Q: What does HSE06+D3 give for a 2D sheet of monoclinic InSbS3 (#12) (1 layer)?
A: The calculated minimum direct energy gap is 2.268 eV and the directional harmonic mean hole mass ⟨1/mh*⟩⁻¹ is 0.757 m₀.

Task: estimate the r2SCAN meta-GGA result for a neutral Au vacancy in Sr2Ca2Au (C2/m) (30-atom cell).
Answer: average outward relaxation of the first-neighbor shell around the defect -0.030 Å and greatest distance moved by any host atom 0.220 Å

Q: What does r2SCAN meta-GGA give for a neutral Ga monovacancy in orthorhombic SrGa2S2Se2 (#66) (42-atom cell)?
A: The net μ_spin per cell is 1 μ_B and the highest spin magnetic moment among all atomic sites is 0.308 μ_B.

Task: estimate the DFT (PBEsol) result for tetragonal ordered Mg0.2Cd0.8O(100) (#82) (3.9 Å film).
Answer: VBM depth below vacuum 5.8 eV

Task: estimate the r2SCAN meta-GGA result for tetragonal TaRh2Zn(100) (#139) (4.1 Å film).
Answer: work function 4.7 eV

Q: What does HSE06 hybrid DFT give for monoclinic Ba2Ir3RhGa10 (#8) (remark: doubtful: the cell and its end members may not have kept one structure)?
A: The ΔH_mix relative to BaIr2Ga5 (Immm) and BaRh2Ga5 (Immm) is -0.195 meV atom⁻¹.

Task: estimate the r2SCAN+rVV10 result for orthorhombic Cu2AsSe2S(010) (#36) (11.0 Å film).
Answer: DOS near EF (about ±0.2 eV) 0.552 states/eV per atom

Q: What does GW (G0W0@HSE06) give for Br at the F position in CsCl-type potassium fluoride (1 in 16)?
A: The calculated widest gap in the density of states around EF is 9.752 eV and the calculated highest occupied to lowest unoccupied eigenvalue gap is 9.752 eV.
When undoped KF (Fm-3m) is measured, the band gap is 10.8 eV.

Q: What does r2SCAN meta-GGA give for Ba substituting for La in LaPdSi (P213) (25% Ba)?
A: The a is 6.518 Å, the mean distance between the dopant and its 20 nearest neighbours is 3.669 Å and the relative change in volume per atom is 2.276 %.

Task: estimate the MACE-MPA-0 (machine-learned potential) result for Zr12O3N (P312).
Answer: formation enthalpy -1.3 eV atom⁻¹

Task: estimate the DFT (PBEsol) result for the (010) surface of Cu4ZnAl (C2/m) (5.2 Å film).
Answer: work function 4.4 eV

Q: What does DFT (PBEsol) give for the (100) surface of RuO2 (P42/mnm) (6.7 Å film)?
A: The specific surface energy is 1.7 J m-2.

Q: What does HSE06 hybrid DFT give for orthorhombic TiRh2(100) (#62) (10.5 Å film)?
A: The calculated electronic band gap is 0.0 eV.

Task: estimate the HISS result for the (010) surface of KNaPdS2 (Cmc21) (5.5 Å film).
Answer: calculated electronic band gap 2.6 eV

Task: estimate the r2SCAN meta-GGA result for Re at the Pb position in tetragonal perovskite lead titanate (1 in 8).
Answer: a 3.878 Å, lattice constant c 4.408 Å, mean distance between the dopant and its 8 nearest neighbours 2.454 Å and relative change in volume per atom 0.051 %

Q: What does Buckingham (force field) give for brookite (titanium dioxide)?
A: The average volume per atom is 11 Å^3/atom.
Experimentally, it has a volume of 10.72 Å³/atom (diffraction).